antifluorite Na₂Te, -3% uniaxial strain along [001], other dimensions held by GW (G0W0 from PBE) → calculated minimum direct energy gap 3.539 eV
orthorhombic GaAl₂N₃ [No. 71] by r²SCAN (remark: without LO-TO splitting) → highest phonon wavenumber at q = 0 (without LO–TO splitting) 674 cm^-1
calcite CaCO₃, +3% uniaxial strain along [0001] by AM05 → calculated electronic band gap 5.02 eV
trigonal Sn₂CaSb₂ [No. 164] by r²SCAN → ρ × λ parallel to the c axis 52.77 10⁻¹⁶ Ω m²
MgO, +4.5% shear strain between [110] and [001] by PBE+D4 → total energy per atom referenced to zero strain 9.167 meV/atom, shear stress τ 6.763 GPa
beta-cristobalite SiO2 [I-42d] by PBEsol → V/N 15.1 Å³/atom; vs experiment: SiO2 (P3121): volume = 12.58 Å³/atom (diffraction)
trigonal ZnCdSSe [No. 156], on the lattice of HgZnSSe by PET-OMAD-S (machine-learned potential) → arithmetic mean of the Voigt and Reuss shear moduli 21.59 GPa, E_Hill 57.49 GPa, elastic stiffness c11 82.18 GPa, elastic stiffness c12 42.57 GPa, elastic stiffness c13 38.25 GPa, elastic stiffness c33 110.9 GPa
tetragonal ZrHfC₂ [No. 123] by PBEsol → V/N 12.5 Å³/atom
zinc-blende BN by PET-OMat-S+D3(BJ) (machine-learned potential) → V/N 5.9 Å³/atom; vs experiment: volume = 5.91 Å³/atom (diffraction)
zinc-blende AlP [F-43m], -1% uniaxial strain along [001] by PBEsol → mass density 2.358 g/cm^3, mean nearest-neighbor separation 2.367 Å, shortest Al–X distance (X in the first shell) 2.367 Å, maximum first-shell bond length around aluminum 2.367 Å, mean lateral strain ε_lat 0.346 %; vs experiment: unstrained AlP (F-43m): density = 2.41 g/cm³
trigonal ZnHgS₂ [No. 156] by Stillinger-Weber (force field) → arithmetic mean of the Voigt and Reuss shear moduli 28.11 GPa, E_Hill 76.12 GPa, elastic stiffness c11 130.4 GPa, elastic stiffness c12 67.39 GPa, elastic stiffness c13 63.97 GPa, elastic stiffness c33 130.2 GPa
rhombohedral Y₂C [No. 166], at 6 GPa by PET-OMAD-S (machine-learned potential) → V/N 20.1 Å³/atom; vs experiment: Y2C (R-3m) at ambient pressure: volume = 22.71 Å³/atom (diffraction)
B2 YMg [No. 221], +2.4% uniaxial strain along [110] by MEAM (force field) → total energy per atom referenced to zero strain 2.805 meV/atom, applied uniaxial stress (σ > 0 for tension) 1.410 GPa
berndtite (SnS₂) [No. 164] by r2SCAN+D3(BJ) → V/N 22.9 Å³/atom
trigonal GaBPSb [No. 156], +2% biaxial strain in the (0001) plane by PET-OMAD-S (machine-learned potential) → total energy per atom referenced to zero strain 9.743 meV/atom, average in-plane stress (σxx + σyy)/2 (tensile > 0) 4.003 GPa
antiperovskite PbSr₃O by PBE → V/N 28.3 Å³/atom; vs experiment: volume = 27.32 Å³/atom (diffraction)
orthorhombic Cu₂Pt [No. 71] by PBEsol → calculated electronic band gap 0.00 eV
tetragonal Mo₃Nb [No. 123] by r²SCAN → direction-averaged ρλ 7.832 10⁻¹⁶ Ω m², basal-plane resistivity scaling figure of merit (ρ0λ) 7.757 10⁻¹⁶ Ω m², ρ × λ parallel to the c axis 7.986 10⁻¹⁶ Ω m², polycrystalline Poisson's ratio ν (Hill average) 0.310, longitudinal sound velocity vl (polycrystalline) 6.328 km s⁻¹, transverse acoustic velocity vT in polycrystalline form 3.317 km s⁻¹
rhombohedral SnGaAg [No. 160] by r²SCAN → mass density 7.718 g/cm^3, mean nearest-neighbor separation 2.803 Å, a 3.391 Å, unit-cell edge length c 19.21 Å, avg. NN distance at the Ga site (12 neighbors) 3.118 Å
trigonal GaAlScN₃ [No. 156] by PET-OMat-S+D3(BJ) (machine-learned potential) → elastic stiffness c44 119.6 GPa, polycrystalline Poisson's ratio ν (Hill average) 0.248, longitudinal sound velocity vl (polycrystalline) 8.896 km s⁻¹, transverse acoustic velocity vT in polycrystalline form 5.149 km s⁻¹, ΘD (elastic) 798.7 K
W3Nb [Pm-3m] by r²SCAN → V/N 16.8 Å³/atom
tetragonal GeO₂, started as Pnnm by PBEsol → mass density 6.135 g/cm^3, mean nearest-neighbor separation 1.885 Å, a 4.430 Å, unit-cell edge length c 2.886 Å, minimum Ge–neighbor distance d_min 1.885 Å; vs experiment: density = 6.239 g/cm³ (tetragonal, 298 K), a = 4.396 Å (298 K, X-ray powder diffraction)
rhombohedral Y₂B [No. 166], on the lattice of Y2C by PBEsol → electronic DOS in a window of about ±0.2 eV centered on the Fermi energy 1.627 states/eV per atom, average Fermi velocity 2.078 10⁵ m/s, unscreened plasma energy averaged over polarisation directions 3.300 eV, intraband plasma energy for polarisation parallel to the basal plane 3.620 eV, ωp ∥ c 2.541 eV, direction-averaged ρλ 10.87 10⁻¹⁶ Ω m²
rhombohedral Ca₂PI [No. 166] by PBEsol → V/N 28.6 Å³/atom; vs experiment: volume = 29.75 Å³/atom (diffraction)